Simulation summary

Task: estimate the HISS result for Ni substituting for Zn in AuZnGe (F-43m) (1 in 8).
Answer: density of electronic states g(E) within roughly 0.4 eV on either side of the Fermi level 0.281 states/eV per atom

Q: What does HSE give for double perovskite strontium yttrium tantalate?
A: The calculated largest eigenvalue gap in the neighborhood of the Fermi level is 5.513 eV and the calculated HOMO-LUMO gap is 5.513 eV.
Experimentally, it has an optical gap of 4.7 eV (at room temperature, from the onset of optical absorption).

Q: What does HSE give for a (010)-oriented monoclinic Ge2La3Pt4 surface (C2/m, #12) (t_film = 4.3 Å) (remark: doubtful: it includes the strain energy of another functional's geometry)?
A: The surface energy is 1.1 J m-2.

Q: What does HSE give for a (010)-oriented film of CoGePt (about 9 Å thick, orientation given in the ordered crystal's axes, with nickel in place of the outermost cobalt)?
A: The density of electronic states g(E) within roughly 0.2 eV on either side of the Fermi level is 0.321 states/eV per atom, the spin polarization near the Fermi level is -0.38 % and the maximum local spin moment is 1.743 μ_B.

Q: What does r²SCAN give for the (110) surface of BaSr3S4 (P4/mmm) (12.2 Å film)?
A: The ionization potential is 4.5 eV.

Q: What does PET-OMAD-S (machine-learned potential) give for orthorhombic Al3As3In3P2Sb (Pmm2, #25)?
A: The formation enthalpy is -0.3 eV atom⁻¹.

Task: estimate the HSE result for a C_O center (next to 1 Sn) in Ruddlesden-Popper barium orthostannate (dopant: C, 5%).
Answer: unit-cell edge length a 4.171 Å, lattice constant c 13.36 Å, average distance from the dopant site to its nearest neighbor 2.177 Å and relative change in volume per atom 1.654 %

Q: What does GGA-PBEsol give for a Se_N center in trigonal dititanium nitride (Ti2N) (P-3m1, #164) (substituted fraction x = 1/9)?
A: The substitution energy is 4.0 eV.